DFT results

- HfMo2 (Fd-3m), +0.5% uniaxial strain along [110]: PBEsol volume 18 Å^3/atom [lab value: unstrained HfMo2 (Fd-3m): volume 17.90 Å³/atom (diffraction)]